Calculated properties

PBEsol run on ordered Hf0.5Zr0.5O2 [P-4m2], -0.75% biaxial strain in the (001) plane finished: calculated band gap = 4.30 eV
HSE06 run on zinc-blende ZnTe, +1.6% biaxial strain in the (001) plane finished: calculated band gap = 1.81 eV; vs experiment: unstrained ZnTe (F-43m): band gap 2.26 eV (298 K)
PBE run on ordered CdS0.5Se0.5 [P3m1], -3.6% biaxial strain in the (0001) plane finished: calculated band gap = 0.55 eV
r2SCAN+rVV10 run on lead bromide [Pnma], +1% uniaxial strain along [100] finished: calculated band gap = 2.85 eV
LDA run on Cd2CuTi [P4/mmm], at 16 GPa finished: calculated band gap = 0.00 eV
GW (G₀W₀@PBEsol) run on ordered AlAs0.5Sb0.5 [P-4m2], -3% uniaxial strain along [100], other dimensions held finished: calculated band gap = 1.08 eV
HSE06@PBE run on MgZn3O4 [Pmm2] finished: calculated band gap = 2.90 eV; vs experiment: Mg0.25Zn0.75O (alloy, wurtzite, P63mc): band gap 3.8 eV (film, 300 K, optical absorption)
PBEsol run on cubic barium zirconate, -1% biaxial strain in the (111) plane finished: calculated band gap = 3.01 eV; vs experiment: unstrained BaZrO3 (Pm-3m): band gap 5.1 eV (powder, UV-vis diffuse reflectance)
GW (G₀W₀@PBE) run on KO3Br [R3m], -3% biaxial strain in the (0001) plane finished: calculated band gap = 6.54 eV
PBEsol run on ordered TiSi0.625Ge0.375 [Pm], +2% biaxial strain in the (001) plane, other dimensions held finished: calculated band gap = 0.00 eV
SCAN run on BaPt5 [P6/mmm], +1.5% biaxial strain in the (0001) plane finished: calculated band gap = 0.00 eV
HSE06@PBE run on PbAl2ZrO6 [P4/mmm], on the lattice of BaAl2ZrO6 finished: calculated band gap = 3.31 eV
PBEsol run on cubic BaTiO3 [Pm-3m], +2.4% biaxial strain in the (110) plane finished: calculated band gap = 1.53 eV; vs experiment: unstrained BaTiO3 (Pm-3m): band gap 3.41 eV (thermal gap from high-temperature equilibrium conductivity (above 600 C), conductivity minimum vs PO2)
HSE06 run on rhombohedral germanium telluride, -1.6% biaxial strain in the (10-10) plane finished: calculated band gap = 0.46 eV; vs experiment: unstrained GeTe (R3m): optical gap 0.8 eV (crystalline, approximate absorption edge, probably Burstein-shifted above the true gap)
r2SCAN run on ordered PbSe0.5Te0.5 [Pm], +3% biaxial strain in the (010) plane finished: calculated band gap = 0.88 eV; vs experiment: unstrained PbSe0.5Te0.5 (alloy, Fm-3m): band gap 0.3 eV (300 K, optical gap)
PBE run on InNbO2S2 [P21], -0.8% biaxial strain in the (001) plane finished: calculated band gap = 1.54 eV